- TiRh3 (Pm-3m), Al substituting for Ti, 1 in 8: r²SCAN lattice constant a 3.818 Å, mean distance from the doped site to its 12 nearest neighbours 2.692 Å, change in volume per atom -0.222 %
- TaMnB4 (P6/mmm), point defect Cu_Mn, substitution level 1/8: GGA-PBEsol lattice constant a 3.047 Å, lattice constant c 6.143 Å, mean distance from the doped site to its 12 nearest neighbours 2.284 Å, change in volume per atom 0.365 %
- copper nitride (Cu3N) (Pm-3m), point defect Ga_Cu, substitution level 1/24: r²SCAN lattice constant a 3.791 Å, mean distance from the doped site to its 2 nearest neighbours 2.584 Å, change in volume per atom 0.181 %
- Sb4Te3 (R-3m), As substituting for Sb (6-fold site), 1 in 28: r²SCAN lattice constant a 4.309 Å, lattice constant c 43.34 Å, mean distance from the doped site to its 6 nearest neighbours 3.024 Å, change in volume per atom -0.498 %
- Ta2NbRu3 (P4/mmm), Sn substituting for Nb, 1 in 4: r²SCAN lattice constant a 3.045 Å, lattice constant c 10.27 Å, mean distance from the doped site to its 14 nearest neighbours 2.961 Å, change in volume per atom -0.458 %
- D024 TiPd3 (P63/mmc), As substituting for Ti (site 2 of 2), 8.33% As: r²SCAN lattice constant a 5.516 Å, lattice constant c 8.983 Å, mean distance from the doped site to its 12 nearest neighbours 2.788 Å, change in volume per atom 0.270 %
- LiBaBi (P63/mmc): r²SCAN lattice constant a 5.012 Å, lattice constant c 9.276 Å [measured: a = 4.992 Å (single crystal, 200 K, single-crystal X-ray diffraction)]
- Ca2MgCu3Sn4 (C222), Li substituting for Cu (8-fold site), 1 in 9: GGA-PBEsol lattice constant a 6.143 Å, lattice constant b 6.160 Å, lattice constant c 11.59 Å, mean distance from the doped site to its 8 nearest neighbours 2.974 Å, change in volume per atom 1.284 %
- Na2PbMnCl6 (R3): HSE lattice constant a 6.970 Å, lattice constant c 18.74 Å
- scheelite-type lutetium orthovanadate (I4_1/a), point defect Cu_V, substitution level 1/4: r²SCAN lattice constant a 4.986 Å, lattice constant c 10.95 Å, mean distance from the doped site to its 4 nearest neighbours 1.782 Å, change in volume per atom 0.231 %
- tetradymite-type Bi2Se2Te, point defect P_Te, substitution level 1/7: r2SCAN+D3(BJ) lattice constant a 4.211 Å, lattice constant c 29.50 Å, mean distance from the doped site to its 6 nearest neighbours 2.994 Å, change in volume per atom -2.645 %
- LaMnRuC2 (I-4m2): r²SCAN lattice constant a 3.573 Å, lattice constant c 10.93 Å
- SnGeSi10 (P3m1), Mg substituting for Sn, 1 in 4: r²SCAN lattice constant a 3.898 Å, lattice constant c 19.46 Å, mean distance from the doped site to its 4 nearest neighbours 2.555 Å, change in volume per atom -0.433 %
- B20 nickel monosilicide (P2_13), point defect Rh_Si, substitution level 1/16: r²SCAN lattice constant a 4.477 Å, mean distance from the doped site to its 7 nearest neighbours 2.552 Å, change in volume per atom 0.832 %
- palladium trifluoride (PdF3) (P321): r²SCAN lattice constant a 5.493 Å, lattice constant c 7.035 Å, density 4.429 g/cm³, mean distance to the nearest neighbour 1.984 Å, shortest distance between two atoms 1.971 Å [measured: a = 5.05, c = 7.08 Å (diffraction)]
- GdNiP (P6_3/mmc): GGA-PBEsol lattice constant a 3.878 Å, lattice constant c 15.41 Å
- chalcopyrite silver gallium sulfide (I-42d): r²SCAN lattice constant a 5.749 Å, lattice constant c 10.40 Å, density 4.670 g/cm³, mean distance to the nearest neighbour 2.353 Å, mean distance from Ga to its 4 nearest neighbours 2.287 Å [measured: a = 5.742, c = 10.26 Å (single crystal), density 4.7 g/cm³ (chalcopyrite, 298 K)]
- rhombohedral BiAlO3 (R3c), point defect Ta_Al, substitution level 1/8: r²SCAN lattice constant a 5.451 Å, lattice constant c 13.27 Å, mean distance from the doped site to its 6 nearest neighbours 2.050 Å, change in volume per atom 2.254 %
- chalcopyrite CuInS2 (I-42d), Ir substituting for Cu, 1 in 8: r²SCAN lattice constant a 5.556 Å, lattice constant c 11.08 Å, mean distance from the doped site to its 4 nearest neighbours 2.307 Å, change in volume per atom 0.767 %
- Ruddlesden-Popper Ba2ZrO4 (I4/mmm), point defect Sn_Zr, substitution level 1/5: r²SCAN lattice constant a 4.185 Å, lattice constant c 13.46 Å, mean distance from the doped site to its 6 nearest neighbours 2.084 Å, change in volume per atom -0.667 %
- Ta3Sn (Pm-3n), point defect Mo_Sn, substitution level 1/8: r²SCAN lattice constant a 5.282 Å, mean distance from the doped site to its 12 nearest neighbours 2.905 Å, change in volume per atom -0.675 %
- ordered Sn0.125Ge0.5625Si0.3125 (Cm), point defect Ga_Ge (site 2 of 9), substitution level 1/27: r²SCAN lattice constant a 6.963 Å, lattice constant b 4.020 Å, lattice constant c 26.69 Å, mean distance from the doped site to its 4 nearest neighbours 2.498 Å, change in volume per atom -0.176 %
- SrPt3Si2 (P6/mmm), In substituting for Si, 1 in 12: r²SCAN lattice constant a 5.718 Å, lattice constant c 3.796 Å, mean distance from the doped site to its 6 nearest neighbours 2.711 Å, change in volume per atom 1.672 %
- ordered TiPtGe0.75Si0.25 (R3m), point defect Ag_Pt (site 4 of 4), substitution level 1/12: r²SCAN lattice constant a 4.196 Å, lattice constant c 41.18 Å, mean distance from the doped site to its 8 nearest neighbours 2.604 Å, change in volume per atom 0.507 %